Computed values

At the r2SCAN+D3(BJ) level, a sheet of BiSbSeTe2 (+1.5% biaxial strain in its plane) shows a mean electron mass of 0.11 electron masses.
According to GGA-PBEsol, Ge3C in No. 187 has a computed band gap of 0.00 eV.
At the WC level, VSnSe4 in No. 164 shows a density of states within about 0.4 eV of the Fermi level of 0.492 states/eV per atom, a spin polarisation near the Fermi level of 67.64 % and a largest spin moment on one atom of 1.271 μB.
At the r²SCAN level, TaSbCl in No. 156 (remark: doubtful: it includes the strain energy of another functional's geometry) shows an energy of formation of -0.44 eV per atom.
At the GGA-PBEsol level, KYSn2O6 in I-42m shows a mean electron mass of 0.31 electron masses.
According to GGA-PBEsol, Hg2SSe in No. 156 (-2.4% biaxial strain in the (0001) plane) has a strain normal to the (0001) plane of 2.290 %.
According to GGA-PBE, HfTa2C3 in Cmcm (remark: doubtful) has a density of states within about 0.4 eV of the Fermi level of 0.280 states/eV per atom.
According to GGA-PBE, RbScTi2O6 in I-42m has a computed band gap of 1.88 eV.
According to LAK, RuCoNiSi6 in No. 44 has a density of states within about 0.2 eV of the Fermi level of 0.303 states/eV per atom.
According to PET-OMat-S (machine-learned potential), IrRu3 in No. 221 has a volume of 14.0 Å³ per atom.
At the DFT-LDA level, cubic potassium bismuthide shows a volume of 35.7 Å³ per atom. In the lab, K3Bi (P63/mmc) shows a volume of 45.17 Å³/atom (diffraction).
At the PBE+D3(BJ) level, NbSSe in No. 186 shows a density of states within about 0.2 eV of the Fermi level of 0.905 states/eV per atom.
At the PBE+D3(BJ) level, MgI2 (magnesium iodide) in No. 166 (-0.8% biaxial strain in the (0001) plane) shows a lowest optical phonon at the zone centre (negative if imaginary) of 65.30 cm⁻¹.
At the revTPSS level, Al5NAs4 in No. 160 (remark: doubtful: it includes the strain energy of another functional's geometry) shows an energy of formation of -0.39 eV per atom.
According to MACE-MPA-0 (machine-learned potential), Mg3BIn in No. 221 has an energy of formation of 0.17 eV per atom.
At the revPBE level, B1 lead sulfide (+1.2% uniaxial strain along [001]) shows an energy relative to the unstrained cell of 1.417 meV/atom and a uniaxial stress, positive in tension of 1.301 GPa.
At the GW (G₀W₀@PBE) level, InScO3 in No. 156 shows a computed band gap of 2.06 eV.
According to r²SCAN, VCl2 (vanadium(II) chloride) in No. 12 has a net moment of 0.00 μB per atom.
At the DFT-LDA level, SnSb2S2Te2 in I-4m2 (remark: doubtful) shows a density of states within about 0.2 eV of the Fermi level of 0.373 states/eV per atom.
At the HSE06@PBE level, HfSnO4 in Cmmm (+3% uniaxial strain along [100]) shows a computed smallest direct gap of 3.700 eV.
At the GGA-PBE level, BiRuAl2O6 in R3 (at 5 GPa) shows a computed band gap of 0.00 eV.
At the GGA-PBE level, Zr2TiSiO8 in No. 65 (-3% uniaxial strain along [100]) shows a lattice constant a of 6.360 Å, a lattice constant b of 6.641 Å, a lattice constant c of 6.236 Å, a density of 4.872 g/cm³, a mean distance to the nearest neighbour of 1.882 Å and a shortest distance from Si to its first shell of neighbours of 1.770 Å.
At the GGA-PBE level, EuNi2As2 in No. 139 shows a volume of 17.1 Å³ per atom.
According to MACE-MPA-0 (machine-learned potential), a sheet of CrCl3 (on the lattice of CrBr3) has a lowest optical phonon at the zone centre (negative if imaginary) of 91.06 cm⁻¹.